DFT results

| Compound | Symmetry | System | experiment | Method | Remark | net magnetic moment μ [μ_B/atom] |
|---|---|---|---|---|---|---|
| hexagonal Co4PdCu | P-6 | - | - | optB88-vdW | - | 1.14 |
| FeSeSN3Cl2 | P-1 | - | - | LAK | - | 0.38 |
| SrMn3O4 | Cmmm | - | - | PBEsol+SOC | - | 1.37 |
| orthorhombic Pd5Ni4 | Immm | spins ferromagnetic | - | PBEsol | - | 0.50 |
| orthorhombic Mg2FePN4 | Fmm2 | - | - | vdW-DF-C09 | - | 0.00 |
| FeIr4Zn2Sn | P4/mmm | - | - | LDA | - | 0.53 |
| rhombohedral Sr2La2NiW2O12 | R-3m | - | Sr2La2NiW2O12 (R-3): saturation moment per atom = 0.1016 μB (powder, 2 K, SQUID saturation magnetization) | TASK | - | 0.11 |
| MnRhCoSi | F-43m | -2% biaxial strain in the (001) plane | - | WC | - | 1.23 |
| trigonal MnAs2O6 | P-31m | spins up-up-down | - | HSE06 | - | 0.19 |
| rhombohedral TiCo2Al2 | R3m | -3% uniaxial strain along [0001] | - | MS0 | - | 0.52 |
| tetragonal AlCrRh4Ga2 | P4/mmm | at 12 GPa | - | HSE06 | - | 0.00 |
| TiWCo5RhAl4 | Pmmm | - | - | PBEsol | - | 0.21 |
| trigonal Rh4NiCu5 | P3m1 | +1% biaxial strain in the (0001) plane | - | r2SCAN | - | 0.15 |
| Cr5Ir | P4/mmm | +1.5% biaxial strain in the (001) plane | - | AM05 | doubtful: the smearing may have much effect on the result | 0.05 |
| monoclinic Ni3PtCu4 | P2/m | - | - | optPBE-vdW | - | 0.03 |
| L12 VPd3 | - | +4.5% uniaxial strain along [001], other dimensions held | - | LDA | - | 0.31 |
| monoclinic ReAu3Cu | C2/c | -3% biaxial strain in the (100) plane, other dimensions held | - | HSE12s | - | 0.51 |
| orthorhombic Co2PtNi | Pmmm | - | - | LDA | - | 1.09 |
| Co2Fe2Ni3 | Cm | on the lattice of Co2Pd2Ni3 | - | PBEsol | - | 1.53 |
| ZrW2CrC4 | R3m | - | - | r2SCAN | - | 0.24 |
| tetragonal CoAg6Al | P4/mmm | +0.75% biaxial strain in the (001) plane | - | r2SCAN | - | 0.00 |
| cubic RaSrCaFeSe6 | F-43m | - | - | HSE06 | - | 0.35 |
| monoclinic Sr2MnWO6 | P2_1/c | +2.4% biaxial strain in the (100) plane | - | PBEsol0 | not the ground state | 0.50 |
| GdAgS2 | R-3m | - | - | PBEsol | - | 1.75 |
| Tl2MnSnTe4 | I-42m | - | - | PBEsol+U | - | 0.00 |
| monoclinic RhCo | C2/m | - | - | WC | - | 0.83 |
| cubic PbVO3 | - | - | - | PBEsol | - | 0.07 |
| cubic MnCo2In | Fm-3m | - | - | HSE06 | - | 1.94 |
| tetragonal FeSbO4 | I4_1md | - | - | vdW-DF | - | 0.00 |
| Fe2GaC | P63/mmc | - | - | PBEsol | not the ground state | 0.37 |
| MnPdPtNi | Pmmm | on the lattice of MnCoPtNi | - | vdW-DF2 | - | 1.06 |
| tetragonal Mn2AlZn | P4/mmm | - | - | HSE06 | - | 1.98 |